r2SCAN-L run on MgB4 in Pnma finished: lattice constant a = 5.514 Å, lattice constant b = 4.384 Å, lattice constant c = 7.328 Å; vs measured: a = 5.464, b = 4.428, c = 7.472 Å (diffraction, on the paper's own axes)
vdW-DF3-opt2 run on monoclinic CuHg(SeO3)2 in P21/c finished: lattice constant a = 7.632 Å, lattice constant b = 10.438 Å, lattice constant c = 7.390 Å, cell angle β = 94.32 degrees
HSE06 run on rhombohedral TiF3 in R-3c finished: lattice constant a = 5.571 Å, lattice constant c = 13.669 Å; vs measured: a = 5.426, c = 13.634 Å (VF3 type)
B3LYP run on 1T-TiSe2 in P-3m1 (remark: it relaxed far from the starting structure) finished: lattice constant a = 3.628 Å, lattice constant c = 8.991 Å; vs measured: a = 3.537, c = 6 Å (C6 (CdI2 type), 298 K)
rev-vdW-DF2 run on orthorhombic AlOCl in Pmmn finished: lattice constant a = 3.161 Å, lattice constant b = 3.637 Å, lattice constant c = 7.829 Å; vs measured: a = 3.61, b = 3.62, c = 7.67 Å (diffraction, on the paper's own axes)
MS2 run on AuCu3-type YPd3 finished: lattice constant a = 4.075 Å; vs measured: a = 4.076 Å (ordered Cu3Au type)
r²SCAN run on cotunnite-type SnCl2 in Pnma finished: lattice constant a = 8.062 Å, lattice constant b = 4.284 Å, lattice constant c = 9.683 Å; vs measured: a = 7.793, b = 4.43, c = 9.207 Å (diffraction, on the paper's own axes)
r2SCAN+rVV10 run on rock-salt KCl in Fm-3m finished: lattice constant a = 6.234 Å; vs measured: a = 6.28 Å (298 K, x-ray diffraction)
vdW-DF3-opt2 run on D-type Er2S3 finished: lattice constant a = 10.041 Å, lattice constant b = 3.944 Å, lattice constant c = 17.386 Å, cell angle β = 98.68 degrees
r2SCAN+D3 run on cubic CoSb3 in Im-3 finished: lattice constant a = 9.003 Å; vs measured: a = 9.039 Å
r2SCAN+rVV10 run on GdAlO3 perovskite finished: lattice constant a = 5.287 Å, lattice constant b = 7.425 Å, lattice constant c = 5.237 Å; vs measured: a = 5.305, b = 7.449, c = 5.254 Å (295 K, diffraction, on the paper's own axes)
vdW-DF-cx run on rhombohedral InF3 in R-3c finished: lattice constant a = 5.272 Å, lattice constant c = 14.675 Å; vs measured: a = 5.419, c = 14.43 Å (VF3 type)